We ran DFT-PBEsol on SrPd₂Si₂ (No. 139) and found that its volume is 18.1 Å³ per atom. We ran DFT-PBE on rock-salt ScSb (Fm-3m) and found that its volume is 25.4 Å³ per atom. In experiments on it, the volume is 24.87 Å³/atom (diffraction).